Q: What does an optimally tuned hybrid (PBE-based) give for ScGaO3 (space group No. 185)?
A: The tuned share of exact exchange at short range is 26.8 % and the spread of the Wannier function that it's tuned on is 1.09 Å².

Q: What does r2SCAN meta-GGA give for CaLaGa2 (space group No. 38)?
A: The density is 4.85 g/cm³, the energy above competing phases is 22 meV/atom, the cohesive energy is 3.54 eV/atom and the states at Fermi level is 0.69 per eV per atom.

Q: What does r²SCAN+U give for Li7W5O16 (space group No. 1)?
A: The density is 6.94 g/cm³ and the energy above competing phases is 57 meV/atom.

Q: What does a learned potential, harmonic, on a structure that the potential relaxed and DFT didn't give for SrRuO4 (space group No. 88)?
A: The lowest optical phonon at Γ (negative if imaginary) by a learned potential is 78 cm⁻¹, the highest phonon at Γ without the LO shift by a learned potential is 838 cm⁻¹, the lowest phonon among the waves that double the cell (negative if imaginary) by a learned potential is 51 cm⁻¹, the most imaginary phonon (negative, or 0 if there is none) by a learned potential is 0 cm⁻¹, the top of the phonon spectrum by a learned potential is 840 cm⁻¹ and the mean phonon frequency by a learned potential is 322 cm⁻¹.

Q: What does r²SCAN+rVV10 give for Tl2TeS4 (space group No. 14)?
A: The volume is 29.2 Å³/atom.

Task: estimate the HSE06 hybrid DFT result for α-Zn3V2O8.
Answer: calculated band gap 4.33 eV
Measurements on Zn3V2O8 (Cmce) find a band gap of 2.96 eV (powder, UV-vis absorption edge with integrating sphere).

Q: What does HSE06 (on a learned potential's structures, which DFT didn't relax again where its forces were small, with any size correction from that potential's own relaxations, and in HSE06's lattice) give for orthorhombic LaFeO3 (space group No. 62)?
A: The migration barrier for interstitial Cu along the easiest path, by HSE06 is 0.517 eV.

Q: What does r²SCAN+rVV10 give for Pb5Bi4 (space group No. 12)?
A: The volume is 31.2 Å³/atom.

Q: What does DFT (PBEsol) give for TiTa2C2 (space group No. 15)?
A: The volume is 12.5 Å³/atom.

Q: What does r²SCAN+rVV10 give for Zn2Sn2SbP3 (space group C2)?
A: The net moment is 0.00 μB/atom.

Q: What does r2SCAN meta-GGA give for a Ni5SiB(102) slab (space group No. 125) (treated as non-magnetic)?
A: The surface energy is 2.33 J/m2.

Task: estimate the HSE06 hybrid DFT result for Hg2CdZnS4 (space group No. 121).
Answer: energy of formation -0.55 eV/atom

Q: What does r2SCAN meta-GGA give for Sc2Fe3Ir (space group No. 166)?
A: The bulk modulus is 144 GPa.

Q: What does r2SCAN meta-GGA give for ScTi2N2 (space group R-3m)?
A: The density is 4.68 g/cm³, the energy above competing phases is 48 meV/atom, the cohesive energy is 6.29 eV/atom and the states at Fermi level is 0.55 per eV per atom.

Task: estimate the r²SCAN+rVV10 result for LaNi (space group No. 63).
Answer: energy of formation -0.25 eV/atom
Experiment gives it a formation enthalpy of -49.6 kJ/mol (CrB type).

Task: estimate the r²SCAN+rVV10 result for YCu2ScTe4 (space group No. 156).
Answer: calculated band gap 0.52 eV